[hybrid DFT (HSE06)] Cs2 S3 (space group Cmc2_1, no. 36): calculated least direct gap = 2.47 eV, calculated band gap with spin-orbit coupling = 2.42 eV
[DFT (r2SCAN)] Cd3 Na1 O4 (space group Cmmm, no. 65): largest atomic moment = 0.31 μB, magnetisation = 0.11 T, size of the spin polarisation at Fermi level = 94 %, lead of parallel spins over the best other order = 6 meV per magnetic atom
[DFT (r2SCAN)] In3 Ti13 (space group P-6m2, no. 187): density = 5.58 g/cm³, energy above competing phases = 26 meV/atom, cohesive energy = 4.38 eV/atom, states at Fermi level = 0.62 per eV per atom
[DFT (r2SCAN)] ZnGa3ON3 (space group P1), (100) surface: surface energy = 1.65 J/m2
[DFT (r2SCAN)] Ag3 Ge1 O4 (space group P-43n, no. 218): volume = 13.7 Å³/atom
[DFT (r2SCAN)] Nb1 Sc1 Si1 (space group P4/nmm, no. 129) (remark: the magnetic order is undecided): magnetic moment = 0.20 μB/atom
[r2SCAN+rVV10] Ga1 La1 Se2 (space group R-3m, no. 166): bulk modulus = 40 GPa
[r2SCAN+rVV10] K2 Pb2 Te3 (space group Pnma, no. 62), (010) surface plane: surface energy = 0.33 J/m2
[r2SCAN+rVV10] Cd2 Mg1 Te3 (space group Cc, no. 9): calculated least direct gap = 1.78 eV
[DFT (r2SCAN)] Al1 Ge1 La3 (space group Fmmm, no. 69): elongation of the equilibrium shape = 1.02, flatness of the equilibrium shape = 1.012, share of the equilibrium shape on its main form of face = 22 %, mean surface energy of the equilibrium shape = 0.91 J/m², formation energy of a 5 nm particle = -0.403 eV per atom, sphericity of the equilibrium shape = 0.97
[r2SCAN+rVV10] tetragonal Sr2CaWO6: density = 6.01 g/cm³, energy above competing phases = 16 meV/atom, cohesive energy = 6.26 eV/atom
[hybrid DFT (HSE06)] Sr7CaBi16O48 (space group P-31m): density = 6.97 g/cm³, energy above competing phases = 27 meV/atom
[r2SCAN+rVV10] Ba2GeSi3O10 (space group P21): volume = 15.2 Å³/atom
[hybrid DFT (HSE06)] Cu10Cd3Zn2Sn5S20 (space group C2): calculated band gap with spin-orbit coupling = 1.12 eV
[DFT (r2SCAN)] Au6 Sr2 Zn3 (space group R-3c, no. 167), V_Zn× center: change of the net moment by a vacancy = 0.00 μB
[DFT (r2SCAN)] Zr2TiN3 (space group Immm), (010) surface: adsorption energy of F by r2SCAN = -2.431 eV
[DFT (r2SCAN)] Ba1 O5 Si2 (space group Cmce, no. 64): shear modulus = 37 GPa, Young's modulus = 100 GPa
[DFT (r2SCAN)] Ca2InTaO6 (space group P21/c): density = 6.28 g/cm³, energy above competing phases = -12 meV/atom, cohesive energy = 6.14 eV/atom
[DFT (r2SCAN)] CdSO4 (space group Cmcm): formation energy = -1.53 eV/atom [measured: CdSO4 (Pmn21): formation enthalpy -933.2 kJ/mol (powder, standard thermochemical table)]
[r2SCAN, against HSE06's band edges] B2 Ca1 O8 Si2 (space group Pnma, no. 62), Br_i center: defect's donor level, below the conduction-band bottom = 4.65 eV, defect's acceptor level, above the valence-band top = 3.02 eV, defect's deepest level, from the nearer band edge = 3.02 eV
[DFT (r2SCAN)] Mn2 O8 Ti3 (space group C2/m, no. 12), (100) surface plane: ionization potential = 4.39 eV
[r2SCAN+rVV10, averaged at 300 K] orthorhombic Cu2CdGeS4: mean hole mass = 1.00 mₑ
[DFT (r2SCAN)] Mg3 Pt5 (space group Cmmm, no. 65), (221) surface plane: surface energy = 1.52 J/m2
[DFT (r2SCAN)] Fe4Pd5 (space group I4/mmm), (211) surface: surface energy = 1.82 J/m2